Computed values

tetragonal Pb3ZnSe4 (P4/mmm) was studied in r²SCAN (remark: without LO-TO splitting), where its highest Γ-point phonon frequency equals 195 cm⁻¹.
Within MACE-MPA-0 (machine-learned potential), orthorhombic TaB (Cmcm) (shear strain of +3% between the [100] and [010] directions) (remark: without LO-TO splitting) is found to have a highest Γ-point phonon frequency of 584 cm⁻¹.
Within HSE06, tetragonal CsNbO3 (P4mm) (remark: without LO-TO splitting) is found to have a highest Γ-point phonon frequency of 887 cm⁻¹.
Within PET-OMat-S (machine-learned potential), tetragonal MgTi2Mo (P4/mmm) (remark: without LO-TO splitting) is found to have a highest Γ-point phonon frequency of 280 cm⁻¹.
cubic NaYRuH6 (F-43m) ((111) in-plane biaxial strain of -1.6%) was studied in PBEsol (remark: without LO-TO splitting), where its highest Γ-point phonon frequency equals 1854 cm⁻¹.
Within HSEsol+SOC, Rh3Ga (Pm-3m) (remark: without LO-TO splitting) is found to have a highest Γ-point phonon frequency of 242 cm⁻¹.
Within r2SCAN+D3(BJ), monoclinic Mo3SSe4Te (Cm) ((100) in-plane biaxial strain of -2.4%) (remark: without LO-TO splitting) is found to have a highest Γ-point phonon frequency of 406 cm⁻¹.
Within r²SCAN, orthorhombic Mg2GeO4 (Imma) (under 8 GPa) (remark: without LO-TO splitting) is found to have a highest Γ-point phonon frequency of 839 cm⁻¹. Measurements on Mg2GeO4 (Fd-3m) at ambient pressure find a highest zone-centre phonon of 777 cm⁻¹ (powder, Raman).